Calculated properties

Task: estimate the DFT-PBEsol result for cubic KNa2Sb (Fm-3m).
Answer: band gap temperature coefficient near 300 K at fixed lattice -0.165 meV/K, optical dielectric constant ε_∞ (PBEsol) 8.7, ε_static at the PBEsol level 17.8 and average polar phonon energy (PBEsol) 17 meV

Task: estimate the DFT-PBEsol result for cubic TlMgF3 (Pm-3m).
Answer: band gap temperature coefficient near 300 K at fixed lattice -1.271 meV/K, optical dielectric constant ε_∞ (PBEsol) 3.2, ε_static at the PBEsol level 15.8 and average polar phonon energy (PBEsol) 40 meV

Q: What does DFT-PBEsol give for tetragonal RbAuI2 (I-42m)?
A: The band gap temperature coefficient near 300 K at fixed lattice is -2.020 meV/K, the optical dielectric constant ε_∞ (PBEsol) is 4.4, the ε_static at the PBEsol level is 6.8 and the average polar phonon energy (PBEsol) is 9 meV.

When BaF2 (Fm-3m) is measured, the electronic permittivity is 2.12 (295 K, infrared reflectivity) and the static permittivity is 7.16 (fluorite, 200 K).
Task: estimate the DFT-PBEsol result for cubic BaF2 (Fm-3m).
Answer: band gap temperature coefficient near 300 K at fixed lattice -1.865 meV/K, optical dielectric constant ε_∞ (PBEsol) 2.4, ε_static at the PBEsol level 9.2 and average polar phonon energy (PBEsol) 40 meV